First-principles data

We ran MS1 on PdHfSi (space group Pnma, no. 62) and found that its theoretical band gap is 0.00 eV.

When Al4In3SbAs6 (space group Cm, no. 8) is calculated with HSEsol, the electron effective mass is 0.09 m_e.

When Ta2MgC (space group P6_3/mmc, no. 194) is calculated with MACE-MPA-0 (machine-learned potential), the bulk modulus is 137 GPa.

When Cs2NaKSe2 (space group P4mm, no. 99) is calculated with TASK, the electron effective mass is 0.52 m_e.

When BiAlSe2 (space group C2/c, no. 15) is calculated with MACE-MPA-0 (machine-learned potential), the shear modulus (Hill average) is 15.00 GPa, the Young's modulus (Hill average) is 41.51 GPa, the highest zone-centre vibration of the computed cell is 303.4 cm⁻¹, the Poisson's ratio (Hill average) is 0.384, the longitudinal speed of sound in a polycrystal is 3.537 km/s and the transverse speed of sound in a polycrystal is 1.536 km/s.

We ran GGA-PBEsol on MnSbO2I (space group P21/m) (remark: not the ground state) and found that its shear modulus (Hill average) is 16.86 GPa, its Young's modulus (Hill average) is 44.46 GPa, its largest spin moment on one atom is 4.113 μB, its Poisson's ratio (Hill average) is 0.319, its longitudinal speed of sound in a polycrystal is 3.405 km/s and its transverse speed of sound in a polycrystal is 1.757 km/s.

We ran r²SCAN+rVV10 on Zr3S4Se2 (space group Cm, no. 8) and found that its density is 4.335 g/cm³, its mean distance to the nearest neighbour is 2.587 Å, its lattice constant a is 13.60 Å, its lattice constant b is 3.712 Å, its lattice constant c is 8.786 Å and its β of the conventional cell is 104.8 °.

We ran HSE on LuFrSe2 (space group R-3m, no. 166) ((10-10) in-plane biaxial strain of +1.6%, no out-of-plane cell relaxation) and found that its theoretical smallest direct gap is 2.567 eV.

When Sr2AuBiO6 (space group C2/m) is calculated with HISS, the theoretical smallest direct gap is 3.672 eV.

When Ba2ScO3Cl (space group P4/nmm) is calculated with GGA-PBEsol, the lowest optical phonon at the zone centre (negative if imaginary) is 42.41 cm⁻¹, the mean electronic relative permittivity is 4.139, the long-wavelength refractive index (mean over directions) is 2.034 and the birefringence (extraordinary less ordinary index) is -0.011.

We ran GW (G0W0@HSE06) on In2Al3N5 (space group R3m) (at 15 GPa) and found that its theoretical smallest direct gap is 2.744 eV.

When Rh2RuTi (space group P4/mmm, no. 123) (lattice parameters set to TiRuNi2 values) is calculated with HSE, the density of states within about 0.2 eV of the Fermi level is 0.671 states/eV per atom and the mean Fermi velocity is 5.577 10⁵ m/s.

When Ag is calculated with LDA, the density of states within about 0.4 eV of the Fermi level is 0.269 states/eV per atom.

We ran GGA-PBEsol on NiMoNb2 (space group P4/mmm, no. 123) and found that its lowest optical phonon at the zone centre (negative if imaginary) is 123.9 cm⁻¹.

When PtRb2H4 (space group I4/mmm, no. 139) is calculated with GGA-PBEsol, the volume is 20.2 Å³/atom.

We ran rVV10 on Li2TeI6 (space group P-31m, no. 162) and found that its volume is 35.0 Å³/atom.

Measurements on NbLaO4 (C2/c) find a volume of 13.85 Å³/atom (diffraction). We ran MS-B86bl on scheelite NbLaO4 and found that its volume is 14.4 Å³/atom.

When SnNi2La2 (space group Immm, no. 71) is calculated with BEEF-vdW, the density of states within about 0.2 eV of the Fermi level is 0.592 states/eV per atom.

When GaAlFe4B4 (space group C2/m, no. 12) is calculated with r²SCAN, the density is 6.637 g/cm³, the mean distance to the nearest neighbour is 1.997 Å, the lattice constant a is 5.797 Å, the lattice constant c is 5.653 Å, the β of the conventional cell is 104.9 ° and the mean distance from Al to its 2 nearest neighbours is 2.245 Å.

When B2PSb (space group I-42d, no. 122) (lattice parameters set to B2PAs values) is calculated with r²SCAN, the mean distance to the nearest neighbour is 1.956 Å and the mean distance from the Sb site to its 4 nearest neighbours is 2.166 Å.

We ran r²SCAN on Ti2ZrPb3O9 (space group P4mm, no. 99) and found that its formation energy is -2.59 eV/atom.

When NaK3Se2 (space group P-4m2, no. 115) is calculated with SevenNet-0 (machine-learned potential), the lowest optical phonon at the zone centre (negative if imaginary) is 53.37 cm⁻¹.

We ran PET-OMAD-S (machine-learned potential) on MgCuZn2Se4 (space group I-42m) and found that its volume is 22.6 Å³/atom.

When ZnMg4Te5 (space group R3m, no. 160) is calculated with HSE (remark: without LO-TO splitting), the highest zone-center phonon is 287 cm-1.